Calculated properties

formula  space group  system  method  workfunction [eV]  observed
(110) B2 nickel monoaluminide surface  -  t_film = 12.3 Å  revPBE  4.51  work function = 4.81 eV (CsCl structure (B2), (110) face, photoemission low-energy cutoff)
(10-10) FePt surface  R-3m  t_film = 3.9 Å  PBEsol  4.95  -